Calculated properties

With MACE-MPA-0 (machine-learned potential), we obtain for AuNiO2 (P63/mmc) (-1.5% uniaxial strain along [1-100]) a V/N of 11.8 Å³/atom.
With PET-MAD-S 1.6 (machine-learned potential), we obtain for ScPb2PS6 (Fm-3m, No. 225) a V/N of 21.2 Å³/atom.
With GGA-PBEsol, we obtain for the strontium gallium arsenide SrGa2As2 (P21/c, No. 14) (biaxially strained by -3% in the (001) plane, cell otherwise fixed) an average nearest-neighbour interatomic distance of 2.589 Å, a minimum first-shell distance around Sr of 3.087 Å and a longest Sr–X distance (X = first-shell neighbor) of 3.953 Å.
With HSE06@PBE, we obtain for AgBiSeTe (R3m, No. 160) ((11-20) in-plane biaxial strain of +2.4%) a calculated energy band gap of 0.99 eV.
Calculations on a freestanding sheet of tin monoxide with GGA-PBEsol yield a conduction band minimum below the vacuum level of 2.52 eV.
Calculations on In8Te2Se3S3 (P3m1) with PBE+D3(BJ) yield an average nearest-neighbour interatomic distance of 2.665 Å, a cell parameter a of 4.058 Å, a c lattice constant of 33.03 Å and an average nearest-neighbor distance at the 4-coordinate In site of 2.698 Å.
Calculations on Ruddlesden-Popper Sr2MoO4 ((001) in-plane biaxial strain of +3%) with GGA-PBEsol yield a DOS within ~0.2 eV of EF of 0.531 states/eV per atom, an energy difference ΔE with respect to the unstrained lattice of 21.46 meV per atom and a mean in-plane normal stress in the tension-positive convention of 7.336 GPa.
Calculations on PtAl2 (P4/mmm) with MS2 yield a DOS within ~0.2 eV of EF of 0.429 states/eV per atom.
Calculations on a sheet of Sb4S3SeTe2 (+2.4% uniaxial strain in its plane, at right angles to a shortest lattice vector) with GGA-PBEsol yield an energy difference ΔE with respect to the unstrained lattice of 2.909 meV per atom and a uniaxial stress (tension positive) of 1.359 N/m.
With GGA-PBE, we obtain for the sodium tin tungsten oxide Na2SnWO6 (R-3, No. 148) ((0001) in-plane biaxial strain of -1.5%) a calculated smallest direct gap of 3.123 eV.
In the lab, BP (F-43m) shows a band gap of 2.0 eV (298 K). Calculations on c-boron phosphide with LDA yield a calculated energy band gap of 1.15 eV.
Experiment gives BaSe (Fm-3m) a bulk modulus of 41.5 GPa. With SevenNet-0 (machine-learned potential), we obtain for rocksalt barium selenide (Fm-3m, No. 225) a compression modulus of 40 GPa.
As measured, CoPt (P4/mmm) has a volume of 13.34 Å³/atom (diffraction). With GGA-PBEsol, we obtain for CoPt intermetallic (Pm-3m, No. 221) a V/N of 13.1 Å³/atom.
Calculations on the scandium indium oxide ScInO3 (R32, No. 155) ((0001) in-plane biaxial strain of -4.5%) with MACE-MPA-0 (machine-learned potential) yield a V/N of 12.1 Å³/atom.
With LDA, we obtain for SI (Aea2, No. 41) a calculated smallest direct gap of 1.532 eV.
Calculations on the magnesium mercury zinc telluride MgHgZnTe3 (Imm2, No. 44) (uniaxial strain ε = +2% along [010]) with LDA yield an effective mass of electrons of 0.06 m₀.